First-principles data

| compound | symmetry | case | functional | remark | result | measured |
|---|---|---|---|---|---|---|
| Nb3Co2Ga3 | P-62m | - | DFT-LDA | - | DOS within ~0.2 eV of EF 0.943 states/eV per atom; highest spin magnetic moment among all atomic sites 0.000 μ_B | - |
| Zr2NbIn | P4/mmm | - | HSE06 hybrid DFT | - | DOS within ~0.2 eV of EF 0.789 states/eV per atom; average electron speed at the Fermi level 4.197 10⁵ m/s | - |
| NiAs-type AlAs | P63/mmc | +1% uniaxial strain along [0001] | r2SCAN meta-GGA | - | frequency of the lowest Γ-point optical mode (negative values denote imaginary frequencies) 159.7 cm-1 | - |
| Ta3ZrW2 | P4/mmm | under uniaxial strain of +1% in the [001] direction | DFT (PBEsol) | - | volume per atom 17.6 A^3/atom | - |
| Li5InO4 | C2/m | - | r2SCAN+D3(BJ) | doubtful | hole effective mass (harmonic mean over directions) 1.060 m0 | - |
| BaPt2Au4 | I4/mmm | - | MACE-MPA-0 (machine-learned potential) | - | formation energy -0.33 eV/atom | - |
| Ge2SnTe4 | C2/m | - | PET-OMAD-S (machine-learned potential) | - | volume per atom 28.8 A^3/atom | - |
| KLiS | P6_3/mmc | - | MS2 | - | computed bandgap energy 3.30 eV | - |
| Ba4SiGeS4Se4 | Pm | under uniaxial strain of +1.5% in the [010] direction | r2SCAN meta-GGA | - | maximum first-shell Ba–neighbour separation r_max 4.167 angstrom; average transverse strain -0.363 % | - |
| ordered AgBr0.5Cl0.5 | Cmmm | - | DFT (PBEsol) | doubtful | average high-frequency dielectric constant 4.324; mean long-wavelength refractive index 2.079 | - |
| CsRbKP | F-43m | - | PET-MAD-S 1.6+D3(BJ) (machine-learned potential) | - | bulk modulus B0 19 GPa | - |
| barium acetylide | C2/m | - | r2SCAN meta-GGA | - | density 3.817 g/cm^3; mean nearest-neighbour (NN) spacing 1.822 angstrom; a 8.088 angstrom; lattice constant b 4.401 angstrom; unit-cell edge length c 8.304 angstrom; interaxial angle β in the conventional cell 108.2 ° | BaC2 (tetragonal, I4/mmm): density 3.895 g/cm³ (X-ray) |
| Y6C3Se2S | C2/m | - | HSE06 hybrid DFT | without LO-TO splitting | highest phonon wavenumber at q = 0 (without LO–TO splitting) 466 cm-1 | - |
| CsCl-type ruthenium aluminide | - | - | HSE06 hybrid DFT | - | volume per atom 13.1 A^3/atom | volume 13.39 Å³/atom (diffraction) |
| TaIr | I4_1/amd | - | r2SCAN meta-GGA | - | phonon contribution to the basal-plane electrical resistivity at 300 K 25.76 μΩ-cm; c-axis ρe-ph at 300 K 30.17 μΩ-cm; λep 0.646; mean free path le of conduction electrons at 300 K 5.384 nm | - |
| Hf2RhNi | P4/mmm | - | HISS | without LO-TO splitting | highest phonon wavenumber at q = 0 (without LO–TO splitting) 172 cm-1 | - |
| NbTiMo4 | P3m1 | - | BEEF-vdW | doubtful: the average over energy may be far from the value at the Fermi level itself, and can even change the other way | DOS within ~0.2 eV of EF 0.778 states/eV per atom | - |
| ScPt2In | P6_3/mmc | - | DFT (PBEsol) | without LO-TO splitting | highest phonon wavenumber at q = 0 (without LO–TO splitting) 210 cm-1 | - |
| Ba2IrH5 | I4mm | - | r2SCAN meta-GGA | - | mean nearest-neighbour (NN) spacing 1.986 angstrom; a 5.628 angstrom; unit-cell edge length c 8.256 angstrom; average distance from the Ba site to its 10 nearest neighbors 2.871 angstrom | - |
| BaGeP2S8 | C2/m | - | HSE06 hybrid DFT | - | volume per atom 23.7 A^3/atom | - |
| Ta3Mo2 | R-3m | - | r2SCAN meta-GGA | - | DOS within ~0.2 eV of EF 0.741 states/eV per atom; direction-averaged ωp 5.643 eV; c-axis Drude plasma frequency 5.564 eV; directionally averaged resistivity–mean free path product 9.378 10⁻¹⁶ Ω m²; ρλ figure of merit for basal-plane transport 8.905 10⁻¹⁶ Ω m²; ρλ product along [001] 10.49 10⁻¹⁶ Ω m² | - |
| SrPt3In2 | P6/mmm | - | r2SCAN meta-GGA | - | formation energy -0.76 eV/atom | - |
| Zn3Se2O | Cmc2_1 | - | DFT (PBEsol) | - | me* 0.10 m0 | - |
| germanium oxide | I-42d | - | r2SCAN meta-GGA | - | computed bandgap energy 4.56 eV | GeO2 (rutile, P42/mnm): band gap 4.68 eV |
| W7Cu | C2/m | - | HSE06 hybrid DFT | - | DOS within ~0.2 eV of EF 0.332 states/eV per atom | - |
| Hf2Si | I4/mcm | +2.4% biaxial strain in the (001) plane, other dimensions held | r2SCAN meta-GGA | - | DOS within ~0.2 eV of EF 0.315 states/eV per atom; strain-induced change in total energy 22.93 meV per atom; average in-plane normal stress (+ tensile, − compressive) 7.879 GPa | - |
| wurtzite boron phosphide | P6_3mc | (11-20)-plane biaxial strain: +2.25% | DFT-LDA | - | volume per atom 11.8 A^3/atom | unstrained BP (F-43m): volume 11.77 Å³/atom (diffraction) |
| AuCu | Pm-3m | - | r2SCAN meta-GGA | - | volume per atom 14.5 A^3/atom | AuCu (P4/mmm): volume 14.39 Å³/atom (diffraction) |
| K2NaLiZn2O4 | Cm | - | r2SCAN meta-GGA | - | density 3.539 g/cm^3; mean nearest-neighbour (NN) spacing 2.126 angstrom; a 12.02 angstrom; lattice constant b 3.389 angstrom; unit-cell edge length c 8.503 angstrom; interaxial angle β in the conventional cell 124.9 ° | - |
| Sc2InAlN4 | P4mm | - | r2SCAN meta-GGA | - | formation energy -1.33 eV/atom | - |
| MoRuAu | I4mm | - | HSE12s | without LO-TO splitting | highest phonon wavenumber at q = 0 (without LO–TO splitting) 244 cm-1 | - |
| Mo2AuC | R-3m | - | SOGGA | - | formation energy -0.03 eV/atom | - |